1. trigonal CuAsSe (P-3m1): r2SCAN cell length a 3.919 angstrom, c 9.688 angstrom, calculated density 5.604 g/cm3, nearest-neighbor distance averaged over all atoms 2.351 angstrom; vs experimental value: CuAsSe (Pbcn): density = 5.5 g/cm³ (single crystal, measured density)
2. orthorhombic LaAuOS (Cmme): HSE06 cell length a 5.849 angstrom, lattice constant b 5.872 angstrom, c 9.113 angstrom, calculated density 8.147 g/cm3, nearest-neighbor distance averaged over all atoms 2.377 angstrom
3. 2H-SnS2, uniaxially strained by +2.4% along [11-20]: r2SCAN+D3(BJ) cell length a 3.664 angstrom, c 5.901 angstrom, calculated density 4.360 g/cm3, nearest-neighbor distance averaged over all atoms 2.553 angstrom, smallest first-neighbour distance of sulfur 2.553 angstrom, largest S–ligand distance in the first coordination shell 2.591 angstrom; vs experimental value: unstrained SnS2 (CdI2 type, P-3m1): a = 3.639, c = 5.884 Å; unstrained SnS2 (berndtite, P-3m1): density = 4.5 g/cm³ (synthetic)
4. monoclinic ordered Sr0.25Ca0.75Ge (Cm), uniaxially strained by -1% along [100]: r2SCAN cell length a 9.150 angstrom, lattice constant b 8.123 angstrom, c 5.960 angstrom, calculated density 4.047 g/cm3, nearest-neighbor distance averaged over all atoms 2.858 angstrom, smallest first-neighbour distance of germanium 2.584 angstrom
5. monoclinic ScVO4 (P2/c), P = 12 GPa: r2SCAN cell length a 4.692 angstrom, lattice constant b 5.051 angstrom, c 4.894 angstrom, calculated density 4.621 g/cm3, nearest-neighbor distance averaged over all atoms 1.813 angstrom, smallest first-neighbour distance of oxygen 1.697 angstrom; vs experimental value: ScVO4 (I41/amd) at ambient pressure: density = 3600 kg/m³
6. tetragonal MgBeZn2O4 (I-42m): HSE06 cell length a 4.393 angstrom, c 8.605 angstrom, calculated density 4.562 g/cm3, nearest-neighbor distance averaged over all atoms 1.786 angstrom
7. monoclinic Na3AgBr3I (Cm): r2SCAN cell length a 9.419 angstrom, lattice constant b 9.338 angstrom, c 7.921 angstrom, calculated density 3.169 g/cm3, nearest-neighbor distance averaged over all atoms 2.777 angstrom, β (conventional cell) 125.2 °
8. monoclinic Ca4PCl5 (C2/m), uniaxially strained by -1% along [100]: r2SCAN cell length a 17.32 angstrom, lattice constant b 4.109 angstrom, c 7.986 angstrom, calculated density 2.239 g/cm3, nearest-neighbor distance averaged over all atoms 2.776 angstrom, smallest first-neighbour distance of calcium 2.725 angstrom
9. monoclinic In2GaAlSe4 (C2), biaxially strained by +3% in the (001) plane: r2SCAN cell length a 10.20 angstrom, lattice constant b 8.923 angstrom, c 7.151 angstrom, calculated density 4.678 g/cm3, nearest-neighbor distance averaged over all atoms 2.594 angstrom, smallest first-neighbour distance of gallium 2.421 angstrom
10. monoclinic Hf2ZrS6 (Cm): r2SCAN cell length a 18.75 angstrom, lattice constant b 3.690 angstrom, c 5.925 angstrom, calculated density 5.190 g/cm3, nearest-neighbor distance averaged over all atoms 2.526 angstrom, β (conventional cell) 90.50 °
11. triclinic Sc2Cl2I3Br (P1): r2SCAN+D3(BJ) cell length a 6.702 angstrom, lattice constant b 6.855 angstrom, c 7.083 angstrom, calculated density 3.757 g/cm3, nearest-neighbor distance averaged over all atoms 2.658 angstrom
12. hexagonal NaLuO2 (P6_3/mmc), P = 6 GPa: r2SCAN cell length a 3.259 angstrom, c 10.88 angstrom, calculated density 7.631 g/cm3, nearest-neighbor distance averaged over all atoms 2.269 angstrom, smallest first-neighbour distance of lutetium 2.212 angstrom, largest Lu–ligand distance in the first coordination shell 2.212 angstrom
13. orthorhombic InGaPSb (Pmm2): r2SCAN cell length a 4.223 angstrom, lattice constant b 4.248 angstrom, c 12.09 angstrom, calculated density 5.164 g/cm3, nearest-neighbor distance averaged over all atoms 2.568 angstrom
14. CrB-type YGe (Cmcm), -3.6% uniaxial strain along [100]: r2SCAN cell length a 4.126 angstrom, lattice constant b 10.79 angstrom, c 4.034 angstrom, calculated density 5.973 g/cm3, nearest-neighbor distance averaged over all atoms 2.837 angstrom, smallest first-neighbour distance of germanium 2.733 angstrom; vs experimental value: YGe (Cmcm): a = 4.262, b = 10.694, c = 3.941 Å (powder, diffraction, on the paper's own axes)
15. trigonal MgCd2O3 (P-3m1), biaxially strained by -0.75% in the (0001) plane: r2SCAN cell length a 3.178 angstrom, c 8.074 angstrom, calculated density 6.987 g/cm3, nearest-neighbor distance averaged over all atoms 2.242 angstrom, smallest first-neighbour distance of magnesium 2.156 angstrom, largest Mg–ligand distance in the first coordination shell 2.156 angstrom
16. CsH2N (Cm): HSE06 cell length a 7.628 angstrom, lattice constant b 4.993 angstrom, c 4.377 angstrom, calculated density 3.146 g/cm3, nearest-neighbor distance averaged over all atoms 1.516 angstrom, β (conventional cell) 109.4 °; vs experimental value: CsH2N (tetragonal, P4/nmm): density = 3.7 g/cm³ (298 K)